First-principles data

| formula | space group | system | method | remark | volume [Å3/atom] | lab value |
|---|---|---|---|---|---|---|
| Si5Sn3 | I-42m | - | SevenNet-0 (machine-learned potential) | - | 25 | - |
| GeSi3 | C2/m | - | PET-OMat-S (machine-learned potential) | - | 21 | - |
| BCaIr2P | I4mm | - | optB86b-vdW | - | 15 | - |
| Ag4Ga4Sc3Zr | C2/m | - | HISS | - | 19 | - |
| Cd4HgSe6Zn | Cm | - | PET-OMAD-S (machine-learned potential) | - | 27 | - |
| AsZr | P6_3mc | - | SevenNet-0 (machine-learned potential) | doubtful: it relaxed to a cell whose proportions differ from the given one's by over 8% | 26 | AsZr (P63/mmc): volume = 20.16 Å³/atom (diffraction) |
| RhCoPd2As2 | P-4m2 | - | PET-OMat-S (machine-learned potential) | - | 15 | - |
| GaAl3N3P | Amm2 | - | LAK | - | 13 | - |
| Br5Cs2MoO | I4mm | - | AM05 | - | 35 | - |
| Ta2V2WCr | P4mm | - | LDA | - | 14 | - |
| GaAl5Sb3As3 | P3m1 | - | GGA-PBEsol | - | 26 | - |
| GaNi6Ta | P4/mmm | - | rev-vdW-DF2 | - | 12 | - |
| AlGaS2Se | Cm | - | PET-OMAD-S (machine-learned potential) | - | 22 | - |
| CaSi4Sr | I-4m2 | - | GGA-PBEsol | - | 21 | - |
| CuLa2NPt | P4/mmm | - | optB86b-vdW | - | 20 | - |
| Hf2MoSb | P4/mmm | - | GGA-PBEsol | - | 19 | - |
| coesite (O2Si) | - | +1.2% biaxial strain in the (100) plane | BKS (force field) | - | 12 | unstrained O2Si (C2/c): volume = 11.39 Å³/atom (diffraction) |
| MnPb2Sc3 | P-3m1 | - | r²SCAN | - | 22 | - |
| Mg2AgInSe4 | Cm | - | WC | - | 27 | - |
| ErMo5 | P4/mmm | - | r²SCAN | - | 17 | - |
| CrRbSTe | Cm | - | GGA-PBEsol | - | 25 | - |
| Nb2P3 | P-6m2 | - | mBEEF | - | 17 | - |
| AlBP2 | Pmn2_1 | - | rev-vdW-DF2 | - | 16 | - |
| Cu4RuTi | F-43m | - | r2SCAN-L | - | 13 | - |
| Au3BMg | Amm2 | - | GGA-PBEsol | - | 16 | - |
| Mg2Pb3S5 | R-3m | +2% uniaxial strain along [1-100] | r²SCAN | - | 23 | - |
| HfNb3CN2 | Imm2 | - | r2SCAN+SOC | - | 12 | - |
| GaS | R-3m | - | r2SCAN+D4 | - | 22 | GaS (P63/mmc): volume = 21.57 Å³/atom (diffraction) |
| Mg3Te4Zn | P-43m | - | BLYP | - | 35 | - |
| MgRhSb | F-43m | - | r²SCAN | - | 20 | - |
| BiLa4O4Sb | Cmmm | - | SevenNet-l3i5 (machine-learned potential) | - | 24 | - |
| Cd2S3Te2Zn3 | Cm | - | PET-OMat-S (machine-learned potential) | - | 26 | - |